Stillinger-Weber (force field) gives Hg₂CdS₂Se in Cmc2₁, #36 (remark: without LO-TO splitting) a highest-frequency Γ mode without LO–TO splitting of 354 cm⁻¹.
PET-MAD-S 1.6 (machine-learned potential) predicts that ZnCdLi₂Sb₂ in R3m, #160 (remark: without LO-TO splitting) has a highest-frequency Γ mode without LO–TO splitting of 301 cm⁻¹.
PBEsol gives beta-cristobalite SiO₂ in I4̄2d, #122 (+3.6% shear deformation between [110] and [001]) (remark: without LO-TO splitting) a highest-frequency Γ mode without LO–TO splitting of 1111 cm⁻¹. In experiments on unstrained SiO2 (rutile (stishovite), P42/mnm), the highest zone-centre phonon is 967 cm⁻¹ (Raman scattering).
PBEsol gives InCu₄La in F4̄3m, #216 (remark: without LO-TO splitting) a highest-frequency Γ mode without LO–TO splitting of 228 cm⁻¹.
LDA predicts that Zn₂GeSiN₄ in I4̄, #82 (remark: without LO-TO splitting) has a highest-frequency Γ mode without LO–TO splitting of 834 cm⁻¹.
rVV10 predicts that Pt₃HfS₈ in P3̄m1, #164 (+3% isotropic strain within the (0001) plane) (remark: without LO-TO splitting) has a highest-frequency Γ mode without LO–TO splitting of 311 cm⁻¹.
PBEsol predicts that ZnY₂GeN₄ in I4̄, #82 (remark: without LO-TO splitting) has a highest-frequency Γ mode without LO–TO splitting of 665 cm⁻¹.
CHGNet 0.3.0 (machine-learned potential) gives Ca2FeAgO6 in R-3 (on the lattice of Sr2FeAgO6) (remark: without LO-TO splitting) a highest-frequency Γ mode without LO–TO splitting of 592 cm⁻¹.
PET-OMat-S (machine-learned potential) gives MoHgInF6 in P312 (remark: without LO-TO splitting) a highest-frequency Γ mode without LO–TO splitting of 580 cm⁻¹.
r2SCAN predicts that Cu₅Co in P4/mmm, #123 (uniaxially strained by +1.5% along [001]) (remark: without LO-TO splitting) has a highest-frequency Γ mode without LO–TO splitting of 256 cm⁻¹.
HSE06 predicts that GaTlAg₂O₄ in P3̄m1, #164 (remark: without LO-TO splitting) has a highest-frequency Γ mode without LO–TO splitting of 655 cm⁻¹.
PET-OMAD-S (machine-learned potential) gives Pt₃B in P6₃22, #182 (remark: without LO-TO splitting) a highest-frequency Γ mode without LO–TO splitting of 593 cm⁻¹.